Calculated properties

GaN, at 12 GPa; HSE06@PBE; theoretical band gap 3.67 eV [observed: GaN (wurtzite, P63mc) at ambient pressure: band gap = 3.4 eV (at Γ)]
cubic Na$_{3}$SbSe$_{4}$, (001)-plane biaxial strain: -1.2%; GW (G0W0@PBE); theoretical band gap 2.02 eV
Ag2CoAl (P3m1), at 2.5 GPa; EAM (force field); volume 15.2 Å³ per atom
BiPSeTe2, sheet; PBE; electron affinity 4.46 eV
CsBa$_{2}$PBr$_{2}$ (P-6m2); SevenNet-l3i5 (machine-learned potential); formation energy -1.67 eV per atom
Ge3Si3N8 (R3); SevenNet-l3i5 (machine-learned potential); volume 10.7 Å³ per atom
Pb$_{2}$Ti$_{2}$P$_{3}$F$_{3}$ (Pmmm), (001)-plane biaxial strain: -3%; PBEsol; lattice constant a 3.806 Å; lattice constant b 4.803 Å; lattice constant c 9.115 Å; density 6.578 g/cm³; mean distance to the nearest neighbour 2.305 Å; shortest distance from Pb to its first shell of neighbours 2.863 Å
Ge2SiC (P3m1), +1.5% biaxial strain in the (0001) plane; PBE; volume 17.4 Å³ per atom
B2 YZn, at 4 GPa; r²SCAN; density of states within about 0.2 eV of the Fermi level 0.924 states/eV per atom; mean Fermi velocity 3.657 10⁵ m/s
ordered Sc$_{0.8}$Ga$_{0.2}$N (C2/m); LDA; volume 10.6 Å³ per atom
RbCl (Pm-3m), +2.4% strain applied along the [110] axis; PBEsol; static dielectric constant 8.1 [observed: unstrained RbCl (Fm-3m): static permittivity = 5 (at 2 MHz)]
GeSi$_{2}$N$_{4}$ (Pm), (001)-plane biaxial strain: +2%; PET-OMat-S (machine-learned potential); volume 11.6 Å³ per atom
ordered CsPbCl$_{1.5}$Br$_{1.5}$ (Pmm2); r²SCAN; volume 39.3 Å³ per atom
half-Heusler ThPtSn; PBEsol (remark: without LO-TO splitting); highest zone-center phonon frequency 143 cm⁻¹
TiWRu2 (P4/mmm); PBE; density of states within about 0.2 eV of the Fermi level 0.714 states/eV per atom; mean Fermi velocity 4.520 10⁵ m/s
CaPb$_{2}$V$_{2}$O$_{7}$ (Cmc2$_{1}$); PBE+U; formation energy -2.33 eV per atom
AuCu$_{2}$Cl$_{3}$ (P3m1); PET-OMAD-S (machine-learned potential) (remark: without LO-TO splitting); highest zone-center phonon frequency 311 cm⁻¹
Sn2Cd2Se3Te (P4/mmm); PET-OMAD-S (machine-learned potential); shear modulus (Hill average) 24.27 GPa; Young's modulus (Hill average) 63.37 GPa; elastic constant C11 117.3 GPa; elastic constant C12 26.99 GPa; elastic constant C13 23.52 GPa; elastic constant C33 106.5 GPa
monoclinic InSe (C2/m); PET-OMat-S+D3(BJ) (machine-learned potential); volume 25.2 Å³ per atom
Ba$_{2}$ScNbS$_{6}$ (Fm-3m); MACE-MPA-0 (machine-learned potential); formation energy -1.59 eV per atom
6H-ZnSe, +3% strain applied along the [1-100] axis; PBEsol; mean electron effective mass 0.09 electron masses [observed: unstrained ZnSe (F-43m): electron mass = 0.17 m_e]
ScLuY$_{2}$O$_{6}$ (I-42m); SevenNet-l3i5+D3(BJ) (machine-learned potential); lowest optical phonon at the zone centre (negative if imaginary) -351.8 cm⁻¹
Li2MnN2 (P-3m1), +1.5% uniaxial strain along [1-100], other dimensions held; HSE06; largest spin moment on one atom 3.173 μB
WRu (P4/mmm); PBE; lattice constant a 2.798 Å; lattice constant c 3.834 Å; density 15.76 g/cm³; mean distance to the nearest neighbour 2.755 Å
HfMoTe4 (Pm); rVV10; formation energy -0.40 eV per atom
SrZrO$_{3}$ (Pnma), ε = +1.5% along [010], all other strain components zero; PBEsol (remark: doubtful); hole mass (harmonic mean over directions) 4.920 m_e
InAs, +1% strain applied along the [111] axis; r²SCAN (remark: without LO-TO splitting); highest zone-center phonon frequency 209 cm⁻¹ [observed: unstrained InAs (zinc blende, F-43m): highest zone-centre phonon = 217.3 cm⁻¹ (300 K, Raman)]
cubic ZrN, (001)-plane biaxial strain: +1.2%; PET-MAD-S 1.6 (machine-learned potential); lowest optical phonon at the zone centre (negative if imaginary) 443.5 cm⁻¹
ordered Bi$_{2}$S$_{1.5}$Te$_{1.5}$ (Immm); PBE; formation energy 0.01 eV per atom
PtFe (C2/m); PBEsol; density of states within about 0.2 eV of the Fermi level 0.786 states/eV per atom; mean Fermi velocity 3.456 10⁵ m/s; spin polarisation near the Fermi level -39.89 %; largest spin moment on one atom 2.854 μB [observed: PtFe (CuAuI type, P4/mmm): ordered moment = 2.8 μB (for Fe, 300 K, atomically ordered)]
1T-HfSe2 (P-3m1), +1.2% shear strain between [11-20] and [0001]; PBE+D3(BJ) (remark: doubtful: the gap is so narrow that the bands may be inverted); mean electron effective mass 0.40 electron masses
EuIn$_{2}$Si$_{2}$ (P4mm); WC; largest spin moment on one atom 6.746 μB